Calculated properties

Crystal & Symmetry & Theory & Result & expt. \\
\hline
LaAuOTe & Cmme, #67 & r2SCAN shifted to the HSE06 gap & long-wavelength limit of the optical refractive index n∞ 2.87; electronic dielectric constant 8.26; RI at 589 nm 3.30; optical birefringence (λ → ∞) 0.117; Δn at 589 nm 0.281; direct absorption onset at α = 1 μm⁻¹ 2.19 eV & - \\
Rb3CeSm3S8 & R-3m & r2SCAN+rVV10 shifted to the HSE06 gap & long-wavelength limit of the optical refractive index n∞ 2.14; electronic dielectric constant 4.58; RI at 589 nm 2.27; optical birefringence (λ → ∞) 0.169; Δn at 589 nm 0.239; direct absorption onset at α = 1 μm⁻¹ 2.78 eV & - \\
NaAg2CrBr6 & R3, #146 & r2SCAN+U+rVV10 shifted to the HSE06 gap & long-wavelength limit of the optical refractive index n∞ 2.10; electronic dielectric constant 4.39; RI at 589 nm 2.27; optical birefringence (λ → ∞) 0.026; Δn at 589 nm 0.033; direct absorption onset at α = 1 μm⁻¹ 2.31 eV & - \\
LuBiV2O8 & I-4m2 & r2SCAN shifted to the HSE06 gap & long-wavelength limit of the optical refractive index n∞ 2.19; electronic dielectric constant 4.81; RI at 589 nm 2.27; optical birefringence (λ → ∞) 0.193; Δn at 589 nm 0.217; Abbe number 21 & - \\
FeV3(PO4)6 & R3, #146 & r2SCAN+U shifted to the HSE06 gap & long-wavelength limit of the optical refractive index n∞ 2.17; electronic dielectric constant 4.70; RI at 589 nm 2.47; optical birefringence (λ → ∞) 0.047; Δn at 589 nm 0.052; direct absorption onset at α = 1 μm⁻¹ 2.50 eV & - \\
Cs3Pb2CuF9 & C2/m, #12 & r2SCAN shifted to the HSE06 gap & long-wavelength limit of the optical refractive index n∞ 1.63; electronic dielectric constant 2.65; RI at 589 nm 1.65; optical birefringence (λ → ∞) 0.013; Δn at 589 nm 0.017; Abbe number 42 & - \\
3R-MoSe2 & R3m & r2SCAN+rVV10 shifted to the HSE06 gap & long-wavelength limit of the optical refractive index n∞ 3.60; electronic dielectric constant 13.0; RI at 589 nm 4.33; optical birefringence (λ → ∞) 0.751; Δn at 589 nm 1.301; direct absorption onset at α = 1 μm⁻¹ 1.89 eV & MoSe2 (2H, P63/mmc): refractive index = 4.8 (at 630 nm, Kramers-Kronig reflectivity), electronic permittivity = 17.1 (in the basal plane, infrared reflectivity); MoSe2 (layered, uniaxial, P63/mmc): size of the birefringence = 1.44 (at 1550 nm, optically negative, spectroscopic ellipsometry) \\
CsRbGeCl4 & I4mm, #107 & r2SCAN+rVV10 shifted to the HSE06 gap & long-wavelength limit of the optical refractive index n∞ 1.98; electronic dielectric constant 3.94; RI at 589 nm 2.39; optical birefringence (λ → ∞) 0.227; Δn at 589 nm 0.723; direct absorption onset at α = 1 μm⁻¹ 2.15 eV & - \\
Sr2TaWO6 & Fm-3m, #225 & r2SCAN+U shifted to the HSE06 gap & long-wavelength limit of the optical refractive index n∞ 2.52; electronic dielectric constant 6.35; RI at 589 nm 4.50; direct absorption onset at α = 1 μm⁻¹ 2.02 eV; computed blueshift of the absorption onset from the bandgap 1.47 eV; direct absorption onset at α = 10 μm⁻¹ 2.12 eV & - \\
In2GaNpBr6 & R3, #146 & r2SCAN+rVV10 shifted to the HSE06 gap & long-wavelength limit of the optical refractive index n∞ 2.02; electronic dielectric constant 4.10; RI at 589 nm 2.10; optical birefringence (λ → ∞) 0.033; Δn at 589 nm 0.033; Abbe number 20 & - \\
Na2MnNp2S6 & C2/m & r2SCAN shifted to the HSE06 gap & long-wavelength limit of the optical refractive index n∞ 2.35; electronic dielectric constant 5.53; RI at 589 nm 2.89; optical birefringence (λ → ∞) 0.329; Δn at 589 nm 1.147; direct absorption onset at α = 1 μm⁻¹ 2.09 eV & - \\
C10H16N6NiO6 & P21/c & r2SCAN+rVV10 shifted to the HSE06 gap & long-wavelength limit of the optical refractive index n∞ 1.69; electronic dielectric constant 2.87; RI at 589 nm 1.73; optical birefringence (λ → ∞) 0.342; Δn at 589 nm 0.380; Abbe number 24 & - \\
ferroelectric LiTaO3 & R3c, #161 & r2SCAN shifted to the HSE06 gap & long-wavelength limit of the optical refractive index n∞ 2.08; electronic dielectric constant 4.32; RI at 589 nm 2.13; optical birefringence (λ → ∞) 0.025; Δn at 589 nm 0.026; Abbe number 32 & refractive index = 2.175 (single crystal, at 589 nm), electronic permittivity = 4.75 (single crystal, at 500 nm, along c, square of index near 500 nm, not long-wavelength limit), size of the birefringence = 0.006 (single crystal, at 589 nm) \\
spinel CaY2S4 & - & r2SCAN+rVV10 shifted to the HSE06 gap & long-wavelength limit of the optical refractive index n∞ 2.17; electronic dielectric constant 4.73; RI at 589 nm 2.27; Abbe number 17; direct absorption onset at α = 1 μm⁻¹ 3.79 eV; computed blueshift of the absorption onset from the bandgap 0.28 eV & - \\
RbCa2CeCl8 & P2/m, #10 & r2SCAN+U shifted to the HSE06 gap & long-wavelength limit of the optical refractive index n∞ 1.57; electronic dielectric constant 2.48; RI at 589 nm 1.59; optical birefringence (λ → ∞) 0.026; Δn at 589 nm 0.027; Abbe number 61 & - \\
Ba3Y2MoO9 & Immm, #71 & r2SCAN shifted to the HSE06 gap & long-wavelength limit of the optical refractive index n∞ 2.10; electronic dielectric constant 4.41; RI at 589 nm 2.18; optical birefringence (λ → ∞) 0.001; Δn at 589 nm 0.004; Abbe number 18 & - \\
TlScSe2 & P63/mmc & r2SCAN+rVV10 shifted to the HSE06 gap & long-wavelength limit of the optical refractive index n∞ 2.89; electronic dielectric constant 8.36; RI at 589 nm 3.22; optical birefringence (λ → ∞) 0.131; Δn at 589 nm 0.156; direct absorption onset at α = 1 μm⁻¹ 2.61 eV & - \\
TlMn(SO4)2 & P-1 & r2SCAN+U shifted to the HSE06 gap & long-wavelength limit of the optical refractive index n∞ 1.82; electronic dielectric constant 3.31; RI at 589 nm 1.89; optical birefringence (λ → ∞) 0.158; Δn at 589 nm 0.225; Abbe number 12 & - \\
RuSe2 & Pnnm, #58 & r2SCAN shifted to the HSE06 gap & long-wavelength limit of the optical refractive index n∞ 3.82; electronic dielectric constant 14.6; RI at 589 nm 5.20; optical birefringence (λ → ∞) 0.348; Δn at 589 nm 0.993; direct absorption onset at α = 1 μm⁻¹ 1.99 eV & - \\
FeTe & Cmme & r2SCAN+rVV10 shifted to the HSE06 gap & long-wavelength limit of the optical refractive index n∞ 3.41; electronic dielectric constant 11.6; RI at 589 nm 4.60; optical birefringence (λ → ∞) 0.642; Δn at 589 nm 1.905; direct absorption onset at α = 1 μm⁻¹ 1.18 eV & - \\
YCu2O4 & C2/c, #15 & r2SCAN shifted to the HSE06 gap & long-wavelength limit of the optical refractive index n∞ 2.60; electronic dielectric constant 6.76; RI at 589 nm 3.67; optical birefringence (λ → ∞) 0.608; Δn at 589 nm 0.892; direct absorption onset at α = 1 μm⁻¹ 1.88 eV & - \\
NaSc2PaS6 & R3 & r2SCAN shifted to the HSE06 gap & long-wavelength limit of the optical refractive index n∞ 2.51; electronic dielectric constant 6.29; RI at 589 nm 2.72; optical birefringence (λ → ∞) 0.011; Δn at 589 nm 0.015; Abbe number 8.1 & - \\
RbCuUS4 & P-1 & r2SCAN shifted to the HSE06 gap & long-wavelength limit of the optical refractive index n∞ 2.83; electronic dielectric constant 8.03; RI at 589 nm 3.27; optical birefringence (λ → ∞) 0.698; Δn at 589 nm 0.917; direct absorption onset at α = 1 μm⁻¹ 1.53 eV & - \\
Cs2Ga2As2O7 & Imm2, #44 & r2SCAN shifted to the HSE06 gap & long-wavelength limit of the optical refractive index n∞ 1.72; electronic dielectric constant 2.95; RI at 589 nm 1.75; optical birefringence (λ → ∞) 0.037; Δn at 589 nm 0.041; Abbe number 36 & - \\
Hf2FeNiBi2 & I-42d & r2SCAN shifted to the HSE06 gap & long-wavelength limit of the optical refractive index n∞ 4.41; electronic dielectric constant 19.5; RI at 589 nm 5.38; optical birefringence (λ → ∞) 0.040; Δn at 589 nm 0.362; direct absorption onset at α = 1 μm⁻¹ 1.52 eV & - \\
RbCON4H & P-1, #2 & r2SCAN shifted to the HSE06 gap & long-wavelength limit of the optical refractive index n∞ 1.62; electronic dielectric constant 2.63; RI at 589 nm 1.64; optical birefringence (λ → ∞) 0.284; Δn at 589 nm 0.306; Abbe number 40 & - \\
Te2SO7 & Pmn21, #31 & r2SCAN+rVV10 shifted to the HSE06 gap & long-wavelength limit of the optical refractive index n∞ 2.02; electronic dielectric constant 4.08; RI at 589 nm 2.07; optical birefringence (λ → ∞) 0.023; Δn at 589 nm 0.027; Abbe number 26 & - \\
C10H13NO3 & P-1, #2 & r2SCAN+rVV10 shifted to the HSE06 gap & long-wavelength limit of the optical refractive index n∞ 1.76; electronic dielectric constant 3.09; RI at 589 nm 1.83; optical birefringence (λ → ∞) 0.432; Δn at 589 nm 0.560; Abbe number 11 & - \\
CaMgP2Se6 & R3, #146 & r2SCAN+rVV10 shifted to the HSE06 gap & long-wavelength limit of the optical refractive index n∞ 2.46; electronic dielectric constant 6.04; RI at 589 nm 2.61; optical birefringence (λ → ∞) 0.290; Δn at 589 nm 0.346; Abbe number 13 & - \\
Cs2Ru(NO)(C2O4)Cl3 & P-1 & r2SCAN shifted to the HSE06 gap & long-wavelength limit of the optical refractive index n∞ 1.80; electronic dielectric constant 3.24; RI at 589 nm 1.86; optical birefringence (λ → ∞) 0.299; Δn at 589 nm 0.351; Abbe number 19 & - \\
Zr2ON2 & P1, #1 & r2SCAN shifted to the HSE06 gap & long-wavelength limit of the optical refractive index n∞ 2.56; electronic dielectric constant 6.57; RI at 589 nm 2.69; optical birefringence (λ → ∞) 0.030; Δn at 589 nm 0.037; Abbe number 16 & - \\
Cs2RbRh3F12 & R-3m, #166 & r2SCAN shifted to the HSE06 gap & long-wavelength limit of the optical refractive index n∞ 1.69; electronic dielectric constant 2.85; RI at 589 nm 1.73; optical birefringence (λ → ∞) 0.052; Δn at 589 nm 0.090; Abbe number 17 & - \\